Compound, Symmetry, System, Method, Remark, Result, measured
Hf2Zr3N5, R-3m, -, PBEsol, -, cell length a 3.197 Å; lattice parameter c 39.38 Å; density ρ 10.01 g/cm³; avg. NN distance r_NN 2.248 Å, -
ordered Sn0.25Si0.75O2, "C2, monoclinic", -, PBE, -, lowest Γ-point phonon frequency excluding acoustic modes (imaginary reported as negative) 69.00 1/cm, -
ordered Ge1.5Si1.5N4, "Imm2, orthorhombic", uniaxially strained by +2.25% along [100], PBE, doubtful, reciprocal of the direction-averaged inverse hole effective mass 0.763 m_e, -
hexagonal lanthanum oxysulfide, -, applied [11-20]–[1-100] shear of +2.25%, PBE, -, avg. NN distance r_NN 2.542 Å; distance from sulfur to the closest atom in its first coordination shell 3.033 Å; distance from sulfur to the furthest atom in its first coordination sphere 3.069 Å, -
lithium hydroxide, "P4/nmm, tetragonal", (001) in-plane biaxial strain of +1%, rev-vdW-DF2, -, mean atomic volume 9.0 Å3/atom, unstrained LiOH (P4/nmm): volume 9.08 Å³/atom (diffraction)
FeMnNi6, "P4/mmm, tetragonal", -, optB86b-vdW, -, magnetization M 1.21 μB per atom, -
CaLiZn2, "F-43m, cubic", -, MACE-MPA-0 (machine-learned potential), -, lowest Γ-point phonon frequency excluding acoustic modes (imaginary reported as negative) 99.50 1/cm, -
CrSi4W, "Cmmm, orthorhombic", (001) in-plane biaxial strain of -0.8%, LDA, -, distance from silicon to the furthest atom in its first coordination sphere 2.566 Å; lattice strain Δd/d_0 of the (001) planes 0.293 %, -
arsenic triiodide, "R-3, rhombohedral", at a pressure of 1 GPa, r2SCAN+D3(BJ), -, mean atomic volume 35.3 Å3/atom, AsI3 (R-3) at ambient pressure: volume 40.19 Å³/atom (diffraction)
AlTiW, "P-6m2, hexagonal", at a pressure of 2.5 GPa, RPBE, -, density of states at the Fermi level 0.459 states/eV per atom; average band velocity magnitude at E_F 4.908 10⁵ m/s, -
MoN2Nb, "P-6m2, hexagonal", -, PET-OMAD-S (machine-learned potential), -, incompressibility 328 GPa, -
KCdSb, P4/nmm, -, LDA, without LO-TO splitting, highest optical phonon frequency at Γ 156 1/cm, -
ordered MgSn0.25Ge0.25Si0.5N2, "P1, triclinic", uniaxially strained by +2% along [001], PBEsol, -, calculated bandgap energy 2.60 eV, -
AlTiCN, P4/mmm, -, PBEsol, doubtful: it includes the strain energy of another functional's geometry, formation energy from the elements -0.97 eV per atom, -
Hg2O, Pn-3m, on the lattice of Ag2O, r²SCAN, without LO-TO splitting, highest optical phonon frequency at Γ 549 1/cm, -
CGe7Si8, "F-43m, cubic", (001) in-plane biaxial strain of +2%, PBEsol, -, density ρ 3.820 g/cm³; avg. NN distance r_NN 2.278 Å; distance from germanium to the closest atom in its first coordination shell 2.363 Å; distance from germanium to the furthest atom in its first coordination sphere 2.467 Å; lattice strain Δd/d_0 of the (001) planes -1.720 %, -
boron nitride, "Fmm2, orthorhombic", uniaxially strained by -2% along [001], LDA, -, calculated bandgap energy 3.39 eV, "unstrained BN (hexagonal, P63/mmc): band gap 5.8 eV (direct)"
hafnium silicate, "Cmmm, orthorhombic", cell parameters taken from TiSiO4, PBE, -, avg. NN distance r_NN 1.801 Å; Hf-site bond length averaged over the 6 nearest neighbours 2.007 Å, -
Rb2CaH2Cl2, P4/mmm, on the lattice of K2CaH2Cl2, LDA, -, effective mass of electrons 0.79 m_e, -
PtNiAu2, P2/m, -, PBEsol, -, magnetization M 0.04 μB per atom, -
zinc-blende tin carbide, "F-43m, cubic", -, PET-OMAD-S (machine-learned potential), -, G_Hill 80.37 GPa; Young's modulus E in the Hill approximation 199.4 GPa; stiffness matrix element C11 198.8 GPa; stiffness matrix element C12 92.60 GPa; stiffness matrix element C44 106.1 GPa, -
calcium digermanide, "P-3m1, trigonal", -, PBEsol, -, mean atomic volume 22.8 Å3/atom, -
C4Hf2MoTi, "C2/m, monoclinic", uniaxially strained by -1% along [010], r²SCAN, -, cell length a 10.55 Å; lattice parameter b 3.138 Å; lattice parameter c 5.500 Å; density ρ 10.17 g/cm³; avg. NN distance r_NN 2.213 Å; distance from titanium to the closest atom in its first coordination shell 2.195 Å, -
AsGa3NP, "Cm, monoclinic", (001) in-plane biaxial strain of +2%, PBEsol, -, mean atomic volume 17.9 Å3/atom, -